| Crystal | Space group | Case | Theory | Remark | Result | experiment |
|---|---|---|---|---|---|---|
| monoclinic Ga₁₀Pb₃GeO₂₀ | C2/m | - | r2SCAN meta-GGA | - | density 6.42 g cm⁻³; energy relative to the most stable decomposition products -6 meV/atom; cohesive energy of the solid 4.80 eV atom⁻¹ | - |
| monoclinic TlKO | C2/m | - | r²SCAN+rVV10 | - | density 6.33 g cm⁻³; energy relative to the most stable decomposition products -95 meV/atom; cohesive energy of the solid 3.17 eV atom⁻¹ | - |
| tetragonal LiPO₂F₂ | P4̄2₁m | - | rev-vdW-DF2 | - | density 2.27 g cm⁻³; energy relative to the most stable decomposition products 631 meV/atom | - |
| hexagonal NiLu | P6₃/mmc | - | GGA-PBE | - | density 9.81 g cm⁻³; energy relative to the most stable decomposition products 96 meV/atom; cohesive energy of the solid 4.86 eV atom⁻¹; DOS(E_F) 0.43 per eV per atom | - |
| HeHg3 | P63/mmc | - | HSE06+D3 | - | ΔH_f 0.15 eV atom⁻¹ | - |
| tetragonal Al₂Pt₂Rb | I4/mmm | - | r2SCAN meta-GGA | - | magnetic moment per atom 0.00 μB per atom | - |
| cubic InCuRb₂Cl₆ | Fm3̄m | anion: Cl | r²SCAN+rVV10 | - | reaction energy for hydrolysis to HCl 0.26 eV per H₂O | - |
| tetragonal FeKS₂ | I4̄m2 | - | GGA-PBE | - | calculated band gap 0.06 eV | FeKS2 (C2/c): band gap 0.35 eV |
| orthorhombic V₃CAs | Cmcm | - | r²SCAN+rVV10 | - | magnetic moment per atom 0.00 μB per atom | - |
| orthorhombic BeBa₂P₂ | Ibam | - | r2SCAN meta-GGA | - | density 4.27 g cm⁻³; energy relative to the most stable decomposition products -13 meV/atom; cohesive energy of the solid 3.99 eV atom⁻¹ | - |
| orthorhombic PdNa₂Sb₂ | Cmcm | - | r²SCAN+rVV10 | - | average volume per atom 26.1 A^3/atom | - |
| orthorhombic KPO₃ | Pnma | - | r2SCAN meta-GGA | - | r2SCAN electronic dielectric constant 2.20 | - |
| cubic MgTlCl₃ | Pm3̄m | - | r²SCAN+rVV10 | - | bulk elastic modulus 41 GPa | - |
| rhombohedral ZnBiF₆ | R3̄ | - | GGA-PBEsol | - | magnetic moment per atom 0.00 μB per atom | - |
| tetragonal NiNa₅O₂S | P4/mmm | - | r2SCAN meta-GGA | - | density 2.39 g cm⁻³; energy relative to the most stable decomposition products 19 meV/atom; cohesive energy of the solid 3.32 eV atom⁻¹ | - |
| trigonal La₂SbI₂ | P3̄m1 | - | r²SCAN+D4 | - | reaction energy for release of solid iodine 2.53 eV per I atom | - |
| monoclinic ScK₂RbF₆ | P2₁/c | - | HSE06 hybrid DFT | - | calculated smallest valence-to-conduction band separation at the same k-point 8.83 eV | - |
| monoclinic Pa₄CoEr₂O₁₄ | C2/m | - | r²SCAN+U | 4f moments left out | largest atom-resolved magnetic moment 2.72 Bohr magnetons; μ_0M_s 0.00 T; energy gain of the FM state over the most stable alternative spin configuration -1.1 meV per magnetic atom | - |
| tetragonal ZrNaRbF₆ | P4/nmm | - | r2SCAN meta-GGA | - | magnetic moment per atom 0.00 μB per atom | - |
| tetragonal ReK₂Br₂Cl₄ | I4/mmm | transition: Néel | r²SCAN linear response | - | paramagnetic Curie temperature θ_p from linear-response theory -100 K; energy width of the spin-wave dispersion from a linear-response (LR) calculation 13 meV; magnon velocity from linear response 9.6 km s⁻¹ | - |
| beta-LiAsSe₂ | - | - | HSE06 hybrid DFT | - | average volume per atom 22.6 A^3/atom | volume 21.74 Å³/atom (100 K, diffraction) |
| tetragonal PbIF | I4/mmm | - | HSE06 hybrid DFT | - | calculated smallest valence-to-conduction band separation at the same k-point 3.30 eV | - |
| rhombohedral Ag₃SbS₄ | R3c | - | r2SCAN meta-GGA | - | density 5.12 g cm⁻³; energy relative to the most stable decomposition products 31 meV/atom; cohesive energy of the solid 3.03 eV atom⁻¹ | - |
| orthorhombic GaLiSeS | Pna2₁ | - | HSE06 hybrid DFT | - | average volume per atom 21.9 A^3/atom | - |